DFT results

rock-salt TiN in Fm-3m | PBE | mean atomic volume: 9.6 Å3/atom [measured: volume = 9.49 Å³/atom (diffraction)]
NbYO4 in P-4m2, at 12 GPa | PBEsol | mean atomic volume: 10.6 Å3/atom [measured: NbYO4 (C2/c) at ambient pressure: volume = 12.22 Å³/atom (diffraction)]
Sc2YN3 in C2/m, +1% biaxial strain in the (100) plane | r2SCAN | mean atomic volume: 12.7 Å3/atom
Co2LiP2O8 in C2 | PBE+U | mean atomic volume: 13.8 Å3/atom
alpha-Zn3P2 in P42/nmc, +1.6% uniaxial strain along [100] | SevenNet-l3i5 (machine-learned potential) | mean atomic volume: 19.0 Å3/atom [measured: unstrained Zn3P2 (P42/nmc): volume = 18.59 Å³/atom (diffraction)]
anti-CdI2-type Ag2O, +2% uniaxial strain along [11-20] | PBE | mean atomic volume: 14.8 Å3/atom [measured: unstrained Ag2O (Pn-3m): volume = 17.50 Å³/atom (diffraction)]
HgZnSTe in R3m, at 2 GPa | PET-OMat-S (machine-learned potential) | mean atomic volume: 27.1 Å3/atom
HfZr4N5 in I4/m, +2.4% biaxial strain in the (100) plane | revPBE | mean atomic volume: 12.7 Å3/atom
TaNbC in P-3m1 | SCAN | mean atomic volume: 13.9 Å3/atom
MoTiHf2Si4 in Pm | r2SCAN | mean atomic volume: 15.6 Å3/atom
Pb2SeTe in Pm, -3% biaxial strain in the (010) plane | PET-MAD-S 1.6 (machine-learned potential) | mean atomic volume: 31.3 Å3/atom
LuMg2B6 in Cmmm | PBE | mean atomic volume: 10.2 Å3/atom
CuSrSb in P63/mmc, +2% uniaxial strain along [0001] | revPBE | mean atomic volume: 27.9 Å3/atom
InGaAsSb in Pmm2, -1.5% biaxial strain in the (010) plane | r2SCAN | mean atomic volume: 28.1 Å3/atom
Hg2BiCl in R3m | PBE | mean atomic volume: 38.2 Å3/atom
VRuO4 in Cmmm, at 5 GPa | PET-OMat-S (machine-learned potential) (remark: doubtful: it relaxed to a cell whose proportions differ from the given one's by over 8%) | mean atomic volume: 10.3 Å3/atom
AgLi5Cl6 in P-3m1 | PBEsol | mean atomic volume: 17.0 Å3/atom
HfZrO4 in Pmmn, -2% biaxial strain in the (001) plane | PBEsol | mean atomic volume: 10.6 Å3/atom
Al3Ga5Se8 in P3m1, +3% biaxial strain in the (0001) plane | PBE+D3(BJ) | mean atomic volume: 25.6 Å3/atom
Cr2FeO4 in Fd-3m, -1% uniaxial strain along [110] | PET-OMat-S (machine-learned potential) | mean atomic volume: 11.1 Å3/atom [measured: unstrained Cr2FeO4 (Fd-3m): volume = 10.50 Å³/atom (diffraction)]
InAs, -2.4% biaxial strain in the (001) plane | PET-OMAD-S+D3(BJ) (machine-learned potential) | mean atomic volume: 26.8 Å3/atom [measured: unstrained InAs (F-43m): volume = 27.79 Å³/atom (diffraction)]
ScAlN2 in P-6m2 | PBEsol | mean atomic volume: 11.6 Å3/atom
arsenolite (As2O3) in Fd-3m | rev-vdW-DF2 | mean atomic volume: 16.3 Å3/atom [measured: volume = 16.98 Å³/atom (diffraction)]
Ga2CS in R3m | MACE-MPA-0 (machine-learned potential) | mean atomic volume: 15.9 Å3/atom